Simulation summary

WC run on In in P63/mmc finished: near-Fermi-level density of states (DOS, window half-width ≈ 0.2 eV) = 0.448 states/eV per atom, mean Fermi velocity ⟨vF⟩ = 12.05 10⁵ m/s
DFT (LDA) run on NiZnGa4 in #12, (001) biaxial strain, ε = -0.75% finished: near-Fermi-level density of states (DOS, window half-width ≈ 0.2 eV) = 0.319 states/eV per atom
rSCAN run on Nb4P2O in #187, under 8 GPa finished: near-Fermi-level density of states (DOS, window half-width ≈ 0.2 eV) = 0.436 states/eV per atom
DFT-PBE run on CoNi2Si6 in P-3m1, +1% biaxial strain in the (0001) plane, other dimensions held finished: near-Fermi-level density of states (DOS, window half-width ≈ 0.2 eV) = 0.210 states/eV per atom, strain energy per atom = 2.997 meV per atom, average in-plane stress (tensile positive) = 3.601 GPa
DFT-PBEsol run on L21 MnCo2Ga finished: near-Fermi-level density of states (DOS, window half-width ≈ 0.2 eV) = 0.545 states/eV per atom, mean Fermi velocity ⟨vF⟩ = 1.939 10⁵ m/s, spin polarisation of the electronic states near the Fermi level = 75.83 %, largest on-site spin moment = 2.574 μB; vs experimental value: ordered moment 3 μB (L21, for Mn)
DFT-r2SCAN run on Na in P63/mmc finished: near-Fermi-level density of states (DOS, window half-width ≈ 0.2 eV) = 0.456 states/eV per atom, mean Fermi velocity ⟨vF⟩ = 10.91 10⁵ m/s
MS2 run on SnOHCl in #25, in the TiOHCl lattice finished: near-Fermi-level density of states (DOS, window half-width ≈ 0.2 eV) = 0.055 states/eV per atom
DFT-PBE run on Zr2HfC3 in #139, in the Zr2TaC3 lattice finished: near-Fermi-level density of states (DOS, window half-width ≈ 0.2 eV) = 0.138 states/eV per atom, directionally averaged bare plasma frequency = 3.040 eV, in-plane Drude plasma frequency = 3.009 eV, ħω_p,c = 3.100 eV, orientationally averaged ρλ figure of merit = 33.00 10⁻¹⁶ Ω m², ρ0λ within the basal plane = 33.66 10⁻¹⁶ Ω m²
DFT-PBEsol run on KInCu2O4 in #38 finished: near-Fermi-level density of states (DOS, window half-width ≈ 0.2 eV) = 0.363 states/eV per atom
DFT-PBE run on Sc2CN in #123 finished: near-Fermi-level density of states (DOS, window half-width ≈ 0.2 eV) = 0.443 states/eV per atom, mean Fermi velocity ⟨vF⟩ = 5.217 10⁵ m/s
DFT-PBEsol run on RuIr in #164 finished: near-Fermi-level density of states (DOS, window half-width ≈ 0.2 eV) = 0.872 states/eV per atom, mean Fermi velocity ⟨vF⟩ = 5.226 10⁵ m/s
DFT-PBE run on YCuZn in Imm2 finished: near-Fermi-level density of states (DOS, window half-width ≈ 0.2 eV) = 0.810 states/eV per atom
AM05 run on Pb2ZrNbO6 in #123 finished: near-Fermi-level density of states (DOS, window half-width ≈ 0.2 eV) = 0.355 states/eV per atom
PW91 run on SrAu2 in #191, (0001) biaxial strain, ε = -1.5% finished: near-Fermi-level density of states (DOS, window half-width ≈ 0.2 eV) = 0.331 states/eV per atom, mean Fermi velocity ⟨vF⟩ = 7.966 10⁵ m/s, strain energy per atom = 5.662 meV per atom, average in-plane stress (tensile positive) = -2.188 GPa
BLYP run on TiMo in #12, uniaxial [001] strain of +2.25% finished: near-Fermi-level density of states (DOS, window half-width ≈ 0.2 eV) = 1.316 states/eV per atom
DFT-PBEsol run on Cd2AgSn2 in I41/amd finished: near-Fermi-level density of states (DOS, window half-width ≈ 0.2 eV) = 0.393 states/eV per atom
DFT-r2SCAN run on Sr2HfLaO6 in #225 finished: near-Fermi-level density of states (DOS, window half-width ≈ 0.2 eV) = 0.710 states/eV per atom
revPBE run on RuCoNiSi6 in #156, [0001]–[1-100] shear strain: +2.25% finished: near-Fermi-level density of states (DOS, window half-width ≈ 0.2 eV) = 0.368 states/eV per atom
DFT (LDA) run on elemental antimony in #221 (remark: doubtful) finished: near-Fermi-level density of states (DOS, window half-width ≈ 0.2 eV) = 0.513 states/eV per atom
DFT (LDA) run on CoPS3 in C2/m finished: near-Fermi-level density of states (DOS, window half-width ≈ 0.2 eV) = 0.626 states/eV per atom, largest on-site spin moment = 0.000 μB; vs experimental value: ordered moment 3.5 μB (monoclinic layered, single crystal, for Co, 10 K, single-crystal neutron diffraction)
DFT-r2SCAN run on VZn2Al in #123, -3% (100) biaxial strain, out-of-plane dimension fixed finished: near-Fermi-level density of states (DOS, window half-width ≈ 0.2 eV) = 0.286 states/eV per atom, mean Fermi velocity ⟨vF⟩ = 5.110 10⁵ m/s
DFT-PBE run on CdCu3S4 in #38 finished: near-Fermi-level density of states (DOS, window half-width ≈ 0.2 eV) = 0.787 states/eV per atom
DFT-r2SCAN run on Ga2Al3N2As3 in #160 finished: near-Fermi-level density of states (DOS, window half-width ≈ 0.2 eV) = 0.066 states/eV per atom
TPSS run on Ca7La in #187, (0001) biaxial strain, ε = -1% finished: near-Fermi-level density of states (DOS, window half-width ≈ 0.2 eV) = 1.498 states/eV per atom